Simulation summary

crystal	space group	case	experiment	method	V/N [Å³ per atom]
Fe7PtPd6	P4/mmm	+1.5% biaxial strain in the (001) plane	-	SevenNet-l3i5 (machine-learned potential)	14.2
CuCl$_2$	P4/mmm, tetragonal	-	CuCl2 (C2/m): volume 21.92 Å³/atom (diffraction)	PBE+D3(BJ)	25.0
8H-SiC	P6$_3$mc, hexagonal	-	volume 10.34 Å³/atom (8-layer polytype, diffraction)	DFT (r2SCAN)	10.3
Mn$_2$NiCo	Pmm2, orthorhombic	-	-	MEAM (force field)	11.6
Ag$_3$VO$_4$	C2/c, monoclinic	under biaxial strain of -1.5% in the (001) plane	unstrained Ag3VO4 (C2/c): volume 14.55 Å³/atom (153 K, diffraction)	DFT (r2SCAN)	14.3
LaCu$_2$Sn$_2$	P4/nmm, tetragonal	uniaxially strained by +4.5% along [001]	unstrained LaCu2Sn2 (P4/nmm): volume 20.94 Å³/atom (diffraction)	PET-MAD-S 1.6 (machine-learned potential)	21.6
Li$_8$CoO$_6$	P6$_3$cm, hexagonal	uniaxially strained by +1% along [0001]	-	CHGNet 0.3.0 (machine-learned potential)	9.7
InGaAl₄N₆	No. 8	uniaxial [010] strain of -0.75%	-	SevenNet-l3i5 (machine-learned potential)	11.6
rhombohedral Bi	R-3m	-0.75% biaxial strain in the (0001) plane	unstrained Bi (R-3m): volume 35.07 Å³/atom (78 K, diffraction)	DFT-PBEsol	34.1
NaLiMg2F6	Amm2	at 2.5 GPa	-	DFT (r2SCAN)	9.9
ZrTiSiGe	Pmmm, orthorhombic	uniaxially strained by +1% along [001]	-	PET-MAD-S 1.6 (machine-learned potential)	17.1
LiAg$_3$	I4/mmm, tetragonal	-	-	AM05	16.2
Zn$_2$SeTe	P3m1, trigonal	-	-	MACE-MPA-0 (machine-learned potential)	26.7
HfSe$_2$	P2$_1$/c, monoclinic	-	-	DFT-PBE	23.6
ZrMoN$_2$	P-6m2, hexagonal	-	-	DFT-PBEsol	10.9
CsInHf$_2$O$_6$	P4/mmm, tetragonal	external pressure of 9 GPa	-	DFT-PBE	13.5
Sc$_2$InAlN$_4$	P4/mmm, tetragonal	uniaxially strained by -1% along [001]	-	DFT-PBEsol	10.9
Li2Cr3TeO8	R-3m	+2.25% biaxial strain in the (10-10) plane	-	DFT-PBEsol	11.1
TaMoN	P4/nmm, tetragonal	under biaxial strain of -0.75% in the (110) plane	unstrained TaMoN (P4/nmm): volume 12.34 Å³/atom (diffraction)	DFT-PBE	12.2
Cs$_2$Pt$_3$S$_2$Se$_2$	Fmm2, orthorhombic	-	-	DFT-PBEsol	27.5
CuCoF$_5$	Pnma, orthorhombic	-	-	PBE+U	13.2
SnGeS$_2$	P4/mmm, tetragonal	-	-	rSCAN	22.1
MgPb5Se3Te3	P3m1	-	-	PBE+D3(BJ)	39.2
NaCrMo$_2$O$_8$	C2/c, monoclinic	-	-	PBE+U	11.7